{"formula": "Ge₂HfO₈Si", "sg": "Cmm2", "xc": "r2SCAN", "ΔH_f [eV atom⁻¹]": -2.45}
{"formula": "Y₂GeO₅ (yttrium oxyorthogermanate)", "sg": "C2/c", "xc": "PET-OMAD-S (machine-learned potential)", "V/N [Å3/atom]": 13.9, "observed": "volume = 14.09 Å³/atom (300 K, diffraction)"}
{"formula": "Bi₂SeTe₂", "sg": "R-3m", "case": "-1% biaxial strain in the (0001) plane", "xc": "PET-OMat-S+D3(BJ) (machine-learned potential)", "V/N [Å3/atom]": 31.5}
{"formula": "CoGe₄Ni₂Pd", "sg": "Pm", "case": "-1.2% biaxial strain in the (001) plane", "xc": "PET-OMat-S (machine-learned potential)", "strain energy E_s [meV atom⁻¹]": 2.416, "average in-plane stress (tensile positive) [GPa]": -2.283}